First-principles data

- WMoS4 (space group P-6m2): HSE06@PBE theoretical band gap 1.41 eV; vs measured: WMoS4 (alloy, P63/mmc): band gap 1.4 eV (photoluminescence at ambient conditions)
- MnCo3 (space group Cmmm): r²SCAN theoretical band gap 0.00 eV
- GeTiO4 (space group Cmmm): WC theoretical band gap 1.23 eV
- orthorhombic AlB7N8 (space group Fmm2, orthorhombic), at p = 2 GPa: GFN1-xTB (tight binding) theoretical band gap 2.03 eV